At the LDA level, hexagonal B2Mn in P6/mmm (biaxial ε∥ = -3%, (0001) plane) shows a calculated band gap of 0.00 eV. As measured, unstrained B2Mn (P6/mmm) has a band gap of 0 eV (a metal, no gap). According to HSE06, a two-dimensional (2D) nanosheet of BiScSe2Te has a calculated band gap of 1.40 eV. According to GFN1-xTB (tight binding), monoclinic MoS4Se4W3 in Cm (biaxially strained by +1.6% in the (100) plane, cell otherwise fixed) has a calculated band gap of 1.20 eV. According to PBE, In2AlAsSb2 in P3m1 (on the lattice of In2GaAsSb2) has a calculated band gap of 0.00 eV. At the PBE level, cubic CoCr2O4 in F-43m shows a calculated band gap of 0.20 eV. In experiments on CoCr2O4 (Fd-3m), the band gap is 2.5 eV (single crystal, 10 K, optical conductivity onset from reflectivity). At the rev-vdW-DF2 level, trigonal MoSSe3Ti in P3m1 (using the WMoSSe3 cell parameters) shows a calculated band gap of 0.00 eV. At the PBE level, monoclinic As3Ga5Sb2 in Cm (biaxial ε∥ = -1.5%, (001) plane) shows a calculated band gap of 0.00 eV. Measurements on GaAs0.6Sb0.4 (alloy, F-43m) find a band gap of 0.95 eV (298 K, E0 transition; flash-evaporated films and bulk samples, optical measurement). According to GW (G₀W₀@PBE), cubic KO3Ta in Pm-3m has a calculated band gap of 3.35 eV. As measured, KO3Ta (Pm-3m) has a band gap of 3.62 eV (cubic perovskite, 286 K, second of two analyses of same data, Faraday effect).